DFT results

DFT (PBE) gives pilsenite (Bi4Te3) an energy of formation of -0.18 eV per atom.
DFT (r2SCAN) predicts that Sr2ZrGeO6 (P4/mbm) has an energy of formation of -3.01 eV per atom.
DFT (r2SCAN) gives Mn4MoSiB2 (I4/mcm, #140) an energy of formation of -0.28 eV per atom.
DFT (r2SCAN) predicts that HfRbCs2F7 (P4/mbm, #127) has an energy of formation of -3.53 eV per atom.
DFT (r2SCAN) gives Rb2GeBr6 (Fm-3m, #225) an energy of formation of -1.25 eV per atom.
DFT (r2SCAN) gives CoLiSeS (I2_12_12_1, #24) an energy of formation of -0.66 eV per atom.
In the lab, NiO (Fm-3m) shows a formation enthalpy of -244 kJ/mol (298 K). r2SCAN+U gives NiO (P6_3/mmc, #194) an energy of formation of -1.19 eV per atom.
DFT (PBE) gives TlBr2 (I41/a) an energy of formation of -0.64 eV per atom.
DFT (r2SCAN) gives FeHf2 (Fd-3m, #227) an energy of formation of -0.05 eV per atom.
As measured, Li2Si2O5 (Ccc2) has a formation enthalpy of -2560 kJ/mol (powder, 298.15 K, hydrofluoric acid solution calorimetry). DFT (PBE) gives Li2Si2O5 (Ccc2, #37) an energy of formation of -2.62 eV per atom.
When CaCO3 (marble (calcite), R-3c) is measured, the formation enthalpy is -1207 kJ/mol (298 K). optB86b-vdW gives CaCO3 (P6_322, #182) an energy of formation of -2.40 eV per atom.
DFT (PBE) predicts that Ir5Hf2LiB2 (P4/mbm, #127) has an energy of formation of -0.72 eV per atom.
DFT (r2SCAN) predicts that GaHo3S6 (Cmc2_1, #36) has an energy of formation of -2.02 eV per atom.
HSEsol predicts that ZrAg2SrSe4 (I222, #23) has an energy of formation of -1.10 eV per atom.
DFT (r2SCAN) gives Au2Cr (C2/m, #12) an energy of formation of -0.10 eV per atom.
r2SCAN+rVV10 predicts that CdSrSe2 (R3m, #160) has an energy of formation of -1.29 eV per atom.
DFT (r2SCAN) predicts that NiCs2Sb2 (Pnma, #62) has an energy of formation of -0.43 eV per atom.
DFT (PBE) predicts that Li2CuGe (F-43m) has an energy of formation of -0.33 eV per atom.
DFT (r2SCAN) gives PtNi3N (Pm-3m, #221) an energy of formation of -0.03 eV per atom.
DFT (r2SCAN) gives MnCoBi2O6 (R3, #146) an energy of formation of -1.48 eV per atom.
DFT (r2SCAN) predicts that Al2WNb2Ti3 (R3m, #160) has an energy of formation of -0.23 eV per atom.
r2SCAN+D4 predicts that HgI2O6 (P2_1, #4) has an energy of formation of -0.38 eV per atom.
DFT (r2SCAN) predicts that Bi2AuTm6 (P-62m, #189) has an energy of formation of -0.70 eV per atom.
DFT (r2SCAN) predicts that Hf3Ti2Ir3 (P63/mcm) has an energy of formation of -0.90 eV per atom.
DFT (r2SCAN) gives IrLuB4 (Cmmm, #65) an energy of formation of -0.65 eV per atom.
DFT (PBE) gives Ni3Zr (R-3m, #166) an energy of formation of -0.47 eV per atom.
hybrid DFT (HSE06) gives Sr3BaS2F4 (Pm, #6) an energy of formation of -3.34 eV per atom.
DFT (PBE) predicts that TaKF6 (Fm-3m, #225) has an energy of formation of -3.29 eV per atom.
DFT (r2SCAN) gives Pt2LiO3 (R-3m, #166) an energy of formation of -0.80 eV per atom.
DFT (r2SCAN) predicts that MgLu2Se4 (Cmmm, #65) has an energy of formation of -1.82 eV per atom.
HSEsol gives K3Se2Cl (P-62m, #189) an energy of formation of -1.33 eV per atom.
DFT (r2SCAN) gives Co2B (P6_222, #180) an energy of formation of -0.18 eV per atom.